DFT-HSE06 gives a neutral vacancy on the tellurium sublattice (site 3 of 3) in Pb7SeTe6 (I4/mmm) (cell size N_atoms = 28) a theoretical max. energy gap near EF of 0.614 eV and a theoretical energy of the lowest unoccupied state relative to the highest occupied state of 0.614 eV.

GW (G₀W₀@PBEsol) gives CaAgRhH6 (F-43m) a theoretical max. energy gap near EF of 3.526 eV and a theoretical energy of the lowest unoccupied state relative to the highest occupied state of 3.526 eV.

DFT-HSE06 gives an oxygen atom occupying a sulfur lattice site (site 3 of 3) in wurtzite-stannite CZTS (1 in every 16 substituted) (remark: doubtful) a theoretical max. energy gap near EF of 1.238 eV.

GAM predicts that a neutral Cd vacancy (site 2 of 3) in Cd3Zn4O7 (R3m) (42-atom cell) has a theoretical max. energy gap near EF of 0.269 eV and a theoretical energy of the lowest unoccupied state relative to the highest occupied state of 0.000 eV.

DFT-HSE06 gives an indium atom occupying a thallium lattice site in TlSnBr3 (R3c) (1 in every 6 substituted) a theoretical max. energy gap near EF of 1.961 eV and a theoretical energy of the lowest unoccupied state relative to the highest occupied state of 1.961 eV.

DFT-HSE06 gives Ga7P2As3Sb2 (P1) a theoretical max. energy gap near EF of 0.950 eV and a theoretical energy of the lowest unoccupied state relative to the highest occupied state of 0.950 eV.

r2SCAN+D4 predicts that an aluminum atom occupying a gallium lattice site (site 2 of 4) in Ga7NAs6 (I-4m2) (1 in every 14 substituted) has a theoretical max. energy gap near EF of 0.609 eV and a theoretical energy of the lowest unoccupied state relative to the highest occupied state of 0.609 eV.

DFT-HSE06 gives a neutral vacancy on the sodium sublattice in NaLi4NBr2 (R-3m) (cell size N_atoms = 32) a theoretical max. energy gap near EF of 3.060 eV and a theoretical energy of the lowest unoccupied state relative to the highest occupied state of 0.000 eV.

HSE06+D3(BJ) gives ZrTiSnS6 (P3m1) a theoretical max. energy gap near EF of 1.242 eV and a theoretical energy of the lowest unoccupied state relative to the highest occupied state of 1.242 eV.

HISS predicts that La4N2O3 (C2/m) has a theoretical max. energy gap near EF of 3.014 eV and a theoretical energy of the lowest unoccupied state relative to the highest occupied state of 3.014 eV.

DFT-PBEsol predicts that La3BiO6 (R-3) has a theoretical max. energy gap near EF of 2.790 eV and a theoretical energy of the lowest unoccupied state relative to the highest occupied state of 2.790 eV.

DFT-HSE06 gives K2Li2PbO4 (C2/m) a theoretical max. energy gap near EF of 3.020 eV and a theoretical energy of the lowest unoccupied state relative to the highest occupied state of 3.020 eV.

revM06 gives an indium atom occupying a copper lattice site (site 1 of 2) in Cu2ZnGeTe4 (I-4) (1 in every 10 substituted) (remark: doubtful) a theoretical max. energy gap near EF of 1.193 eV and a theoretical energy of the lowest unoccupied state relative to the highest occupied state of 1.193 eV.

DFT (LDA) gives a neutral oxygen interstitial in InGa2Al2N5 (Imm2) (cell size N_atoms = 30) a theoretical max. energy gap near EF of 1.822 eV and a theoretical energy of the lowest unoccupied state relative to the highest occupied state of 1.822 eV.

DFT-PBEsol gives Zn substituting for Hg in HgF2 (Fm-3m) (1 in 16) a theoretical max. energy gap near EF of 0.909 eV and a theoretical energy of the lowest unoccupied state relative to the highest occupied state of 0.909 eV.

Experimentally, undoped AgAlGeSe4 (phase not stated) has an optical gap of 2.02 eV (298 K). DD-RSH-CAM gives Cl substituting for Se in AgAlGeSe4 (I-4) (1 in 20) a theoretical max. energy gap near EF of 1.359 eV, a theoretical energy of the lowest unoccupied state relative to the highest occupied state of 1.359 eV, a total spin magnetic moment of the cell of 1 μB and a largest local magnetic moment (spin contribution) of 0.246 μB.

DFT-HSE06 gives K2HF (P4/mmm) a theoretical max. energy gap near EF of 5.150 eV and a theoretical energy of the lowest unoccupied state relative to the highest occupied state of 5.150 eV.

DD-r2SCANH predicts that magnesium acetylide (P4_2/mnm) has a theoretical max. energy gap near EF of 4.793 eV and a theoretical energy of the lowest unoccupied state relative to the highest occupied state of 4.793 eV.

In experiments on MgTa2O6 (P42/mnm), the band gap is 4.28 eV (absorption edge in optical transmission). revPBE0 gives MgTa2O6 (P42/mnm) a theoretical max. energy gap near EF of 5.206 eV and a theoretical energy of the lowest unoccupied state relative to the highest occupied state of 5.206 eV.

In experiments on SrSnO3 (Pnma), the band gap is 4.0 eV (approximate value). r2SCAN0 gives strontium stannate (Imma) a theoretical max. energy gap near EF of 4.995 eV and a theoretical energy of the lowest unoccupied state relative to the highest occupied state of 4.995 eV.

DFT-HSE06 predicts that SiSn (P3m1) has a theoretical max. energy gap near EF of 0.842 eV and a theoretical energy of the lowest unoccupied state relative to the highest occupied state of 0.842 eV.

DFT-HSE06 predicts that Zn substituting for Na in NaBeAs (P63/mmc) (1 in 8) has a theoretical max. energy gap near EF of 0.313 eV and a theoretical energy of the lowest unoccupied state relative to the highest occupied state of 0.000 eV.

DFT-HSE06 gives an antimony atom occupying a cadmium lattice site (site 2 of 2) in MgCd2Zn3Se6 (Cm) (1 in every 6 substituted) (remark: doubtful: a missing or small moment may come from starting with too little spin, or none) a theoretical max. energy gap near EF of 1.356 eV and a theoretical energy of the lowest unoccupied state relative to the highest occupied state of 0.000 eV.

Measurements on CdTe (F-43m) find a band gap of 1.46 eV (300 K, optical transmission cut-on). DFT-HSE06 predicts that cinnabar cadmium telluride has a theoretical max. energy gap near EF of 0.885 eV and a theoretical energy of the lowest unoccupied state relative to the highest occupied state of 0.885 eV.